First-principles data

DFT-PBE predicts that the (110) surface of L10 PtNi in P4/mmm (9.5 Å film) has a work function of 5.05 eV. PBE+D3(BJ) gives the (001) surface plane of CuP2 (copper diphosphide) in P21/c (10.5 Å film) a work function of 5.31 eV. DFT-PBEsol predicts that TaNbCN(11-20) in R3m (9.4 Å film) has a work function of 3.96 eV. DFT (LDA) gives PbSi2Ge3(100) in I-4m2 (8.2 Å film) a work function of 4.77 eV. DFT-r2SCAN predicts that δ-tungsten mononitride(11-20) in P-6m2 (11.5 Å film) has a work function of 4.50 eV. As measured, WN (phase not stated) has a work function of 5 eV. DFT-PBE predicts that Pd4Co2Si3(010) in Amm2 (15.5 Å film) has a work function of 4.61 eV. PBE+D3(BJ) gives a 2D slab of TiSSe in P3m1 (1 layer) (remark: doubtful) a work function of 5.45 eV. DFT-PBEsol predicts that ordered Sr0.5Ca0.5Mg2(10-10) in P63mc (16.5 Å film) has a work function of 3.01 eV. DFT-PBE gives a slab cut parallel to the (111) plane of Ag (silver) (about 9 Å thick, with Cu for the outermost Ag) a work function of 4.59 eV. DFT-r2SCAN predicts that CaF2-type nickel disilicide(110) (9.6 Å film) has a work function of 4.82 eV. In experiments on NiSi2 (Fm-3m), the work function is 5.03 eV. DFT-PBE gives HfNbCN(110) in P4/mmm (9.0 Å film) a work function of 3.01 eV. r2SCAN+SOC predicts that Na2Au(100) in I4/mcm (11.1 Å film) has a work function of 2.48 eV. DFT-r2SCAN predicts that the (311) surface plane of Cu (copper) (10.7 Å film) has a work function of 4.47 eV. In the lab, it shows a work function of 4.42 eV ((311) face). DFT-r2SCAN predicts that WCr2Si6(001) in C222 (19.2 Å film) (remark: doubtful) has a work function of 4.14 eV. DFT-PBE predicts that Fe2RuPb(110) in Fm-3m (8.7 Å film) has a work function of 4.25 eV. DFT-r2SCAN predicts that epsilon-FeSi-type nickel monosilicide(001) (4.5 Å film) has a work function of 4.80 eV. In experiments on NiSi (Pnma), the work function is 4.82 eV.